| compound | space group | system | functional | remark | calculated minimum direct band gap [eV] | expt. |
|---|---|---|---|---|---|---|
| half-Heusler ScPdSb | F-43m | at 6 GPa | HSE06 | - | 1.631 | - |
| alpha-B | R-3m | -2.4% biaxial strain in the (10-10) plane | HSE06@PBE | - | 2.267 | B (amorphous): smallest direct gap 2.08 eV (298 K, onset of direct absorption, tentative assignment, 0.37 um film, optical absorption) |
| GaAs | - | uniaxial strain ∥ [110]: -2.4% | GW (G0W0@PBE) | - | 1.279 | unstrained GaAs (F-43m): band gap 1.43 eV (bulk) |
| 3C-SiC | F-43m | +2% uniaxial strain along [110], other dimensions held | PBEsol | - | 4.242 | unstrained SiC (cubic, F-43m): smallest direct gap 6.0 eV (300 K) |
| cubic BAs | F-43m | +1.2% biaxial strain parallel to (110) | GW (G0W0@PBE) | - | 3.850 | unstrained BAs (F-43m): smallest direct gap 4.12 eV (298 K, ellipsometry) |
| rock salt CaSe | - | - | GW (G0W0@LDA) | - | 4.391 | smallest direct gap 4.9 eV (at an unstated temperature) |
| rock salt CaTe | Fm-3m | at 0.5 GPa | PBE | - | 2.542 | - |
| half-Heusler ScNiSb | - | +2.25% biaxial strain parallel to (001), zero out-of-plane strain | vdW-DF-cx | - | 1.207 | - |
| T2-MgAl2C2 | P-3m1 | - | HSE06 | - | 3.935 | - |
| ordered Sc0.5Al0.5N | P-4m2 | -1% biaxial strain parallel to (001) | r2SCAN | - | 3.440 | - |
| KYS2 | R-3m | - | PBEsol | - | 2.877 | - |
| vacancy-ordered double perovskite Rb2SnCl6 | Fm-3m | at 0.5 GPa | GW (G0W0@PBE) | - | 4.988 | Rb2SnCl6 (Fm-3m) at ambient pressure: optical gap 4.42 eV (powder, diffuse reflectance) |
| ordered Mg0.5Zn0.5Te | P-4m2 | +0.5% biaxial strain parallel to (001) | HSE06 | - | 2.474 | - |
| tetragonal BaO2 | I4/mmm | at 2.5 GPa | PBE+D3(BJ) | - | 2.181 | - |
| w-BN | P63mc | -2.4% biaxial strain parallel to (10-10) | HSE06@PBE | - | 9.648 | BN (hexagonal (layered), P63/mmc): smallest direct gap 6.42 eV (film, 300 K, photocurrent excitation spectroscopy) |
| MgAgAs-type HfNiSn | - | +1.2% biaxial strain parallel to (001) | TASK | - | 1.656 | - |
| rhombohedral perovskite KNbO3 | - | uniaxial strain ∥ [0001]: +1% | WC | - | 3.051 | - |
| CaSiO3 | R-3c | - | PBE+D3 | - | 3.908 | - |
| GaAl2AsP2 | P3m1 | - | HSE06@PBE | - | 2.393 | - |
| ordered In0.75Al0.25N | P3m1 | - | PBE | - | 0.260 | - |
| GaAlO3 | R3m | - | LDA | doubtful: it relaxed to a cell whose proportions differ from the given one's by over 8% | 2.913 | GaAlO3 (alloy, R-3c): band gap 6.45 eV (film, XPS energy-loss onset) |
| LiZnP | F-43m | uniaxial strain ∥ [111]: -1.5% | GW (G0W0@PBE) | - | 2.386 | - |
| zinc-blende BP | F-43m | +3% biaxial strain in the (001) plane, other dimensions held | GW (G0W0@PBE) | - | 3.963 | BP (F-43m): smallest direct gap 4.25 eV (film, photo- and electroreflectance) |
| hexagonal La2O2S | P-3m1 | +2.4% biaxial strain parallel to (0001) | HSE06@PBE | - | 4.911 | - |